DFT results

trigonal Hg6S3SeTe2 (P3m1, trigonal) by r²SCAN+D3(BJ) (remark: doubtful: it includes the strain energy of another functional's geometry) → enthalpy of formation -0.16 eV per atom
tetragonal CuInO2 (copper indium oxide) (P4mm, tetragonal) by SevenNet-l3i5 (machine-learned potential) (remark: doubtful: it includes the strain energy of another functional's geometry) → enthalpy of formation -0.73 eV per atom
Au2Pb (Fd-3m) by PET-OMat-S (machine-learned potential) → enthalpy of formation -0.09 eV per atom [expt.: formation enthalpy -9.3 kJ/mol, or -0.03213 eV/atom (298 K, drop solution calorimetry in liquid lead)]
orthorhombic Co3Pt2Re3 (Amm2, orthorhombic) by PET-OMat-S (machine-learned potential) → enthalpy of formation -0.04 eV per atom
Pb2SnTiO6 (Fm-3m) by PBE → enthalpy of formation -1.78 eV per atom
rhombohedral AuGaIN (R3m, rhombohedral) by LDA (remark: doubtful: it relaxed to a cell whose proportions differ from the given one's by over 8%) → enthalpy of formation -0.02 eV per atom
monoclinic N4Si2Zr (Pm, monoclinic) by WC (remark: doubtful: it includes the strain energy of another functional's geometry) → enthalpy of formation -1.27 eV per atom
orthorhombic Er2Sn5V3 (Cmc2_1, orthorhombic) by PBE → enthalpy of formation -0.11 eV per atom
cubic Mg2O4V (Fd-3m, cubic), FM spin arrangement by LAK (remark: doubtful: it includes the strain energy of another functional's geometry) → enthalpy of formation -2.90 eV per atom
cubic Bi2O3 (bismuth(III) oxide) (Fd-3m, cubic) by r²SCAN+D3(BJ) → enthalpy of formation -1.31 eV per atom [expt.: Bi2O3 (P21/c): formation enthalpy -577 kJ/mol (298 K)]
tetragonal Co3Ni3PtW (P-4m2, tetragonal) by PBEsol → enthalpy of formation -0.05 eV per atom
monoclinic IrPt3Si4 (Pm, monoclinic) by PBEsol (remark: doubtful: it includes the strain energy of another functional's geometry) → enthalpy of formation -0.74 eV per atom
NiCu (P63/mmc) by PBEsol → enthalpy of formation 0.02 eV per atom
trigonal In3PSb2 (P3m1, trigonal) by PET-MAD-S 1.6 (machine-learned potential) → enthalpy of formation -0.23 eV per atom
orthorhombic NiPtW2 (Pmm2, orthorhombic) by PET-OMat-S (machine-learned potential) → enthalpy of formation -0.09 eV per atom
orthorhombic HfN3TiZr (Imm2, orthorhombic) by LDA (remark: doubtful: it includes the strain energy of another functional's geometry) → enthalpy of formation -2.15 eV per atom